- Cu13 Pt2 (P-1): DFT-r2SCAN volume per atom 12 Å³ per atom
- Tl8ZrTi7W8O40F8 (Cm): r²SCANh volume per atom 15 Å³ per atom
- Sn3 Ti5 (Pnma), spin polarisation off: r²SCAN+rVV10 volume per atom 19 Å³ per atom; vs observed: Sn3 Ti5 (P63/mcm): volume 19.13 Å³/atom (diffraction)
- Cu1 Mg6 Pt5 (P2/m): DFT-r2SCAN volume per atom 15 Å³ per atom
- orthorhombic perovskite scandium aluminate: PBE0 volume per atom 9 Å³ per atom; vs observed: volume 9.30 Å³/atom (283 K, diffraction)
- B1 In32 P31 (P-43m): r²SCANh volume per atom 25 Å³ per atom
- cotunnite hafnium oxide (Pnma): DFT-r2SCAN volume per atom 10 Å³ per atom; vs observed: HfO2 (P21/c): volume 11.53 Å³/atom (diffraction)
- CeNiRh2B (P4mm): DFT-r2SCAN volume per atom 14 Å³ per atom
- Na2 S4 Sn1 Zn1 (I-4): DFT-r2SCAN volume per atom 25 Å³ per atom
- N12 Pd1 Zr23 (Pmm2), spin polarisation off: DFT-r2SCAN volume per atom 16 Å³ per atom
- Li2 N1 Ni2 (P4/mmm): DFT-r2SCAN volume per atom 11 Å³ per atom
- BaZn2O3 (Cmc21): DFT-r2SCAN volume per atom 15 Å³ per atom
- Ag1 Au4 (I4/m): r²SCAN+rVV10 volume per atom 17 Å³ per atom
- Br3 Gd1 I3 Li3 (R3): r²SCAN+rVV10 volume per atom 29 Å³ per atom
- Bi7 La1 O48 V8 Zn16 (P1): DFT-r2SCAN volume per atom 13 Å³ per atom
- Be8 Cd7 P32 Pb1 Sn16 (P-4): DFT-HSE06 volume per atom 23 Å³ per atom
- Y2ScN3 (P-3m1): DFT-r2SCAN volume per atom 14 Å³ per atom
- potassium bismuth tungstate (KBiW2O8) (C2/c): DFT-HSE06 volume per atom 14 Å³ per atom
- Mg4 S1 Se2 Te1 (P-4m2): vdW-DF3-opt2 volume per atom 27 Å³ per atom
- DyAg2In (Fm-3m): DFT-PBEsol volume per atom 20 Å³ per atom; vs observed: volume 20.62 Å³/atom (diffraction)
- Al15 As8 Bi8 W1 (C2): r²SCAN+rVV10 volume per atom 27 Å³ per atom
- Y8Si7O25(SO3) (Cm): r²SCAN0 volume per atom 13 Å³ per atom
- orthorhombic zirconium(IV) nitride, spin polarisation off: DFT-r2SCAN volume per atom 12 Å³ per atom; vs observed: Zr3N4 (I-43d): volume 10.94 Å³/atom (diffraction)
- CS2 (Cmce): r²SCAN+rVV10 volume per atom 25 Å³ per atom